First-principles data

Calculations on ordered W0.5Mo0.5 [Cmme, no. 67] with PBEsol yield a volume per atom of 16 Å³/atom.

Calculations on iron(II) oxide [P4_2/mmc, no. 131] with SevenNet-l3i5 (machine-learned potential) (remark: not the ground state) yield a volume per atom of 13 Å³/atom. Experiment gives FeO (R-3m) a volume of 10.04 Å³/atom (12 K, diffraction).

Calculations on Al4As3P [P-43m] with PBE+D3(BJ) yield a volume per atom of 22 Å³/atom.

Calculations on ordered InSe0.5S0.5 [P-3m1, no. 164] with SevenNet-0+D3(BJ) (machine-learned potential) yield a volume per atom of 28 Å³/atom.

With PBEsol, we obtain for Tl3Th [Pm-3m, no. 221] a volume per atom of 27 Å³/atom.

With MACE-MPA-0 (machine-learned potential), we obtain for TaVS4 [Cmmm, no. 65] a volume per atom of 19 Å³/atom.

With PBEsol+D3(BJ), we obtain for beta-magnesium chloride [P-3m1, no. 164] a volume per atom of 21 Å³/atom. In experiments on it, the volume is 22.68 Å³/atom (diffraction).

With PBEsol, we obtain for Ni [Fm-3m] a volume per atom of 10 Å³/atom. Experimentally, it has a volume of 10.94 Å³/atom (diffraction).

With CHGNet 0.3.0 (machine-learned potential), we obtain for molybdenum trioxide [Pm-3m, no. 221] a volume per atom of 14 Å³/atom. Experimentally, MoO3 (Pnma) has a volume of 12.69 Å³/atom (diffraction).

With PBE, we obtain for In2H2Cl3F [Fmmm, no. 69] a volume per atom of 23 Å³/atom.

With PBEsol, we obtain for ordered Al0.25Ga0.75N [Amm2, no. 38] a volume per atom of 11 Å³/atom.

Calculations on CoMg3ZnO5 [Imm2] with MACE-MPA-0 (machine-learned potential) yield a volume per atom of 10 Å³/atom.